Computed values

Compound & Symmetry & Case & expt. & Functional & Remark & Result \\
\hline
CoCN2 & P63/mmc & - & - & optPBE-vdW & - & near-Fermi-level density of states (DOS, window half-width ≈ 0.4 eV) 0.425 states/eV per atom \\
CuYSTe & R-3m & - & - & HSE12 & - & softest optical mode frequency at q = 0 (negative if unstable) 30.88 cm^-1 \\
Ga2InP2As & I-4m2 & P = 6 GPa & - & GFN1-xTB (tight binding) & - & volume 22 Å³/atom \\
NbAg3Se2Te2 & Cmm2 & - & - & LDA & - & direction-averaged hole mass mh (harmonic mean) 0.506 m_0 \\
PtS & P42/mmc & - & band gap 0.64 eV (tetragonal, B17, polycrystal, thermal gap, p-type) & LDA & - & calculated band gap Eg 0.4 eV \\
tetragonal CHN & - & P = 4.5 GPa & - & PET-OMAD-S+D3(BJ) (machine-learned potential) & - & volume 9 Å³/atom \\
calcium platinum phosphide CaPtP & P63/mmc & - & - & PET-OMAD-S (machine-learned potential) & - & elastic tensor component C44 35.41 GPa; Poisson's ratio (Voigt–Reuss–Hill average) 0.298; longitudinal sound velocity vl (polycrystalline) 4.510 km/s; transverse sound velocity vt of the polycrystalline aggregate 2.420 km/s; elastic-constant Debye temperature TD 298.8 K \\
Sr5Se2S2Te & Cm & - & - & PBEsol & doubtful & me* 0.38 m_0 \\
PtH2Br2 & Cmmm & - & - & LDA & - & near-Fermi-level density of states (DOS, window half-width ≈ 0.2 eV) 0.220 states/eV per atom \\
sodium potassium telluride NaKTe & F-43m & - & - & SevenNet-0 (machine-learned potential) & - & softest optical mode frequency at q = 0 (negative if unstable) 91.30 cm^-1 \\
GaAlS2Se & Cm & +2.4% uniaxial strain along [010] & - & PBEsol & - & energy relative to the unstrained structure 3.379 meV/atom; uniaxial stress (+ tensile, − compressive) 2.051 GPa \\
barium zinc oxide BaZnO2 & Cmcm & (010) in-plane biaxial strain of +3% & unstrained BaZnO2 (P3121): volume 16.84 Å³/atom (diffraction) & r2SCAN & - & volume 16 Å³/atom \\
Y3AuAg2 intermetallic & P-3m1 & - & - & PBEsol & - & softest optical mode frequency at q = 0 (negative if unstable) 44.20 cm^-1; phonon-limited basal-plane resistivity at 300 K 25.05 μΩ-cm; c-axis resistivity due to electron-phonon scattering at 300 K 25.71 μΩ-cm; electron-phonon mass enhancement parameter λ 0.407; mean free path of electrons at 300 K 5.531 nm \\
NaBSiS4 & I-4 & - & - & PET-OMAD-S (machine-learned potential) & - & softest optical mode frequency at q = 0 (negative if unstable) 84.35 cm^-1 \\
calcium titanium nickel arsenide CaTiNiAs2 & I-4m2 & - & - & PET-OMat-S (machine-learned potential) & without LO-TO splitting & maximum zone-center phonon frequency (no LO-TO splitting) 307 cm^-1 \\
bismuth titanium oxide Bi2Ti4O11 & C2/m & (001) in-plane biaxial strain of -2% & - & HSE06 & - & softest optical mode frequency at q = 0 (negative if unstable) -49.95 cm^-1 \\
MgWRh2 intermetallic & P4/mmm & (100) in-plane biaxial strain of +1.5% & - & r2SCAN & without LO-TO splitting & maximum zone-center phonon frequency (no LO-TO splitting) 272 cm^-1 \\
CaYCuSi & F-43m & - & - & HSEsol & - & softest optical mode frequency at q = 0 (negative if unstable) 96.90 cm^-1 \\
Al4CdAs4Se & R3m & - & - & SCAN & - & calculated band gap Eg 1.9 eV \\
cadmium zinc selenide CdZn5Se6 & R3m & lattice fixed to that of CdZn5S6 & unstrained CdZn5Se6 (alloy, F-43m): band gap 2.43 eV (295 K, free-exciton photoluminescence) & HSE06 & - & calculated direct gap Eg,dir 2.432 eV \\
AgCuB2O4 & C2 & - & - & r2SCAN+D3(BJ) & - & volume 11 Å³/atom \\
yttrium rhodium nickel boride YRh2NiB & P4/mmm & uniaxial strain ∥ [100]: +2% & - & HSE06 & - & softest optical mode frequency at q = 0 (negative if unstable) 94.39 cm^-1 \\
SnMgBeSiP4 & I-4 & - & - & GLLB-SC & - & direction-averaged hole mass mh (harmonic mean) 0.354 m_0 \\
AsSBr & P-1 & P = 2 GPa & - & vdW-DF3-opt2 & - & calculated direct gap Eg,dir 1.417 eV \\
BaIn4GeSi2 & P4/mmm & - & - & PBEsol & - & calculated band gap Eg 0.0 eV \\
cesium copper carbide CsCuC2 & P42/mmc & - & highest zone-centre phonon 1945 cm⁻¹ (powder, Raman) & r2SCAN & without LO-TO splitting & maximum zone-center phonon frequency (no LO-TO splitting) 1985 cm^-1 \\
Bi2AlO4F & C2/m & - & - & PBEsol & without LO-TO splitting & maximum zone-center phonon frequency (no LO-TO splitting) 672 cm^-1 \\
GaCuSeS & Cc & - & - & MS-B86bl & - & me* 0.10 m_0 \\
SrMgPt2Al & I-4m2 & on the lattice of CaMgPt2Al & - & SevenNet-0 (machine-learned potential) & - & softest optical mode frequency at q = 0 (negative if unstable) 81.51 cm^-1 \\
1T-MnSe2 & - & +2.25% biaxial strain parallel to (0001), zero out-of-plane strain & unstrained MnSe2 (cubic, Pa-3): ordered moment 5 μB (for Mn, 4.2 K) & LDA & - & near-Fermi-level density of states (DOS, window half-width ≈ 0.2 eV) 0.665 states/eV per atom; Fermi-surface average of vF 2.242 10⁵ m/s; DOS spin polarization near EF -44.84 %; maximum site-projected spin moment 2.907 μB \\
GaAu2Cu9 intermetallic & P-3m1 & - & - & PBEsol & - & near-Fermi-level density of states (DOS, window half-width ≈ 0.4 eV) 0.313 states/eV per atom; Hill shear modulus 47.09 GPa; Hill-averaged Young's modulus 128.9 GPa; elastic tensor component C11 244.1 GPa; elastic tensor component C12 135.9 GPa; elastic tensor component C13 115.0 GPa \\
Cu8Ag intermetallic & I4/mmm & - & - & PBEsol & - & near-Fermi-level density of states (DOS, window half-width ≈ 0.2 eV) 0.304 states/eV per atom; Hill shear modulus 53.98 GPa; Hill-averaged Young's modulus 145.7 GPa; elastic tensor component C11 252.0 GPa; elastic tensor component C12 91.34 GPa; elastic tensor component C13 141.0 GPa \\